DFT results

Heusler ScPt<sub>2</sub>In by vdW-DF3-opt1 → calculated band-gap energy 0.00 eV
tetragonal Nb<sub>5</sub>Ru<sub>3</sub> (P4/mmm), (110)-oriented surface, thickness t = 9.0 Å by DFT (PBEsol) → surface energy σ 2.36 J/m²
tetragonal ordered Mg<sub>0.4</sub>Zn<sub>0.6</sub>S (I-4m2) by DFT (PBEsol) → enthalpy of formation -1.05 eV atom⁻¹
tetragonal V<sub>3</sub>Ni<sub>2</sub> (I4/mmm) by MACE-MPA-0 (machine-learned potential) → enthalpy of formation -0.14 eV atom⁻¹
SrSbS2I (P21/m) by r²SCAN+SOC (remark: doubtful: it includes the strain energy of another functional's geometry) → enthalpy of formation -1.29 eV atom⁻¹
orthorhombic Ca<sub>2</sub>In (Pnma), (010)-oriented surface, thickness t = 8.0 Å by rev-vdW-DF2 (remark: doubtful: it includes the strain energy of another functional's geometry) → surface energy σ 0.78 J/m²
hexagonal Zr<sub>3</sub>SnTe<sub>8</sub> (P6<sub>3</sub>mc) by MS-B86bl → density of states within about 0.4 eV of the Fermi energy 0.392 states/eV per atom
tetragonal RhCo<sub>2</sub>Al<sub>3</sub> (P4/mmm) by r2SCAN meta-GGA → density of states within about 0.2 eV of the Fermi energy 0.294 states/eV per atom, degree of spin polarisation around E<sub>F</sub> 42.67 %, maximum atom-resolved spin moment 0.444 μB
monoclinic Cd<sub>3</sub>ZnTe<sub>3</sub>Se (Cm) by Stillinger-Weber (force field) → V/N 30.9 Å³/atom
Sc3MnS4 (Pm-3m) by DFT (PBEsol) → ν<sub>VRH</sub> 0.273, polycrystalline longitudinal elastic wave velocity v<sub>l</sub> 6.701 km/s, speed of sound (shear waves, polycrystal) 3.744 km/s, Θ<sub>D</sub> (elastic) 483.9 K
trigonal silicon monotelluride (SiTe) (P-3m1), ultrathin sheet, 4-layer slab by MS-PBEl → density of states within about 0.2 eV of the Fermi energy 0.114 states/eV per atom
orthorhombic barium indate (Ba<sub>2</sub>In<sub>2</sub>O<sub>5</sub>) (Pmm2) by HSE06 hybrid DFT → calculated widest DOS gap near the Fermi level E<sub>F</sub> 1.662 eV, calculated occupied-unoccupied gap 1.662 eV; vs measured: Ba2In2O5 (Ima2): optical gap 2.94 eV (at an unstated temperature, by diffuse reflectance spectroscopy, on a polycrystal)